Simulation summary

Task: estimate the GGA-PBEsol result for orthorhombic GaAl₅As₆ in Pmm2 (under an applied pressure of 2 GPa).
Answer: V/N 22.3 Å³ per atom

Q: What does HSE06 hybrid DFT give for trigonal CrMoP₂ in P3̄m1 (remark: doubtful: it includes the strain energy of another functional's geometry)?
A: The energy relative to the P6̄m2 ordering with 12% unlike pairs is -3.238 meV/atom.

Q: What does MS-B86bl give for tetragonal LaAu₄Zn₃ in P4/mmm?
A: The mean density of states in a window of roughly ±0.2 eV centred on EF is 0.469 states/eV per atom.

Task: estimate the MACE-MPA-0 (machine-learned potential) result for orthorhombic Sr₃Cu₂O₅ in Immm.
Answer: compression modulus 102 GPa

Task: estimate the MACE-MPA-0 (machine-learned potential) result for Mg2GeSiO6 in Cc (remark: without LO-TO splitting).
Answer: highest Γ-point phonon frequency 985 1/cm

Experiment gives unstrained MnCo2Si (L2_1 full Heusler, Fm-3m) a saturation moment per atom of 1.268 μB (4 K, neutron diffraction).
Q: What does r2SCAN meta-GGA give for Heusler MnCo₂Si ((111) in-plane biaxial strain of +2%)?
A: The magnetic moment per atom is 1.25 Bohr magnetons per atom.

Q: What does GGA-PBEsol give for tetragonal NbPt₃ in I4/mmm ((001) in-plane biaxial strain of +2.4%)?
A: The average band velocity magnitude at EF is 4.474 10⁵ m/s, the strain energy per atom is 17.44 meV/atom and the average in-plane stress (tensile positive) is 8.015 GPa.

Q: What does GGA-PBEsol give for rhombohedral Pb₃Si₁₃ in R3m (uniaxial strain ∥ [0001]: +3%)?
A: The V/N is 23.3 Å³ per atom.